PBEsol predicts that TiSi2C2Sn in P3m1, no. 156 (at 4 GPa) has a volume of 13.8 Å³/atom.
PBEsol predicts that ordered Na0.5Li0.5TaO3 in R3, no. 146 has a volume of 11.3 Å³/atom.
PBEsol predicts that TaZrSi4 in P2, no. 3 has a volume of 15.2 Å³/atom.
PBE gives Co2NiGe2 in P3m1, no. 156 a volume of 13.2 Å³/atom.
PBEsol gives TiGeSi in F222, no. 22 a volume of 14.6 Å³/atom.
PBE predicts that CsRbSn2I6 in P4/mmm has a volume of 49.8 Å³/atom.
PBE+D3 gives Zn2SSe in R3m (remark: doubtful) a volume of 20.9 Å³/atom.
EAM (force field) predicts that Cu3AgPt2 in Pm, no. 6 has a volume of 13.5 Å³/atom.
SevenNet-0 (machine-learned potential) predicts that sodium lanthanum titanate in Fm-3m, no. 225 (at 3 GPa) has a volume of 11.7 Å³/atom.
PET-OMat-S+D3(BJ) (machine-learned potential) gives CdSnO2 in P4mm (at 2 GPa) a volume of 15.8 Å³/atom.
In experiments on unstrained Na4B2O5 (C2/c), the volume is 11.42 Å³/atom (diffraction). PBE gives Na4B2O5 in C2/c (+2% biaxial strain in the (100) plane) a volume of 12.1 Å³/atom.
MACE-MPA-0 (machine-learned potential) gives HfSnO4 in Cmmm, no. 65 a volume of 12.7 Å³/atom.
LDA predicts that ScFeTe3 in Pm-3m (remark: doubtful) has a volume of 24.3 Å³/atom.
PET-OMat-S (machine-learned potential) gives Cu4KS3 in P4/mmm, no. 123 a volume of 17.6 Å³/atom.
PBE predicts that Li4ZnCd3As4 in P-43m has a volume of 20.3 Å³/atom.
PBE gives ZrHfCN in P-6m2, no. 187 (-1% biaxial strain in the (0001) plane) a volume of 12.2 Å³/atom.
PBE gives Ni6MoNb in P-6m2, no. 187 a volume of 12.1 Å³/atom.
optB88-vdW predicts that PtHfS4 in P2/m, no. 10 (-2.4% biaxial strain in the (100) plane) has a volume of 20.2 Å³/atom.
PBEsol gives ordered Sn0.125Si0.875 in R3m, no. 160 a volume of 21.6 Å³/atom.
rigid-ion Morse (force field) predicts that ZrAl2O5 in Cmcm, no. 63 (+1% biaxial strain in the (001) plane) has a volume of 11.3 Å³/atom.
PBEsol gives ZnMgSiO4 in Imma, no. 74 a volume of 9.6 Å³/atom.
TPSS predicts that KBi2 in Fd-3m has a volume of 36.6 Å³/atom.
LDA gives Sn2CuAu in P-3m1, no. 164 (+1.5% uniaxial strain along [0001]) a volume of 19.9 Å³/atom.
PBE+D3(BJ) gives Bi2SSeTe in R3m, no. 160 a volume of 28.8 Å³/atom.
r2SCAN predicts that SnGe in P3m1 has a volume of 28.9 Å³/atom.
r2SCAN gives Al2TaTi in C2/m, no. 12 (+1.5% uniaxial strain along [010]) a volume of 16.3 Å³/atom.
PET-OMat-S (machine-learned potential) predicts that Ni2CoRu in P-6m2, no. 187 has a volume of 11.8 Å³/atom.
SevenNet-l3i5 (machine-learned potential) predicts that Ba4Mg2P3Cl3 in C2/m has a volume of 31.7 Å³/atom.
PBEsol predicts that Cd2SeTe in P3m1 has a volume of 31.2 Å³/atom.
SevenNet-0 (machine-learned potential) predicts that MgBaLi2P2O8 in P-3, no. 147 has a volume of 11.6 Å³/atom.
SevenNet-l3i5 (machine-learned potential) predicts that ordered Hf0.25Ti0.75O2 in Cmmm, no. 65 (-1% biaxial strain in the (001) plane) has a volume of 11.1 Å³/atom.
Experiment gives unstrained PbFCl (P4/nmm) a volume of 20.32 Å³/atom (diffraction). PBE gives PbFCl in P63/mmc, no. 194 (+0.5% uniaxial strain along [0001]) a volume of 22.0 Å³/atom.